Simulation summary

Measurements on ZrTiO4 (alloy, Pbcn) find a band gap of 3.65 eV (diffuse reflectance at room temperature). When ZrTiO4 (I-4m2) is calculated with HSE06 hybrid DFT, the calculated bandgap is 3.61 eV. When the Cd2SeTe(11-20) surface (P3m1) (slab thickness = 9.1 Å) is calculated with revPBE, the calculated bandgap is 1.57 eV. We ran HSE06 hybrid DFT on the CaMgTe2(11-20) surface (P3m1) (slab thickness = 9.5 Å) and found that its calculated bandgap is 3.33 eV. We ran r2SCAN+rVV10 on a 2D sheet of HfZrP2Cl2 (Pm) (2-layer slab) and found that its calculated bandgap is 1.34 eV.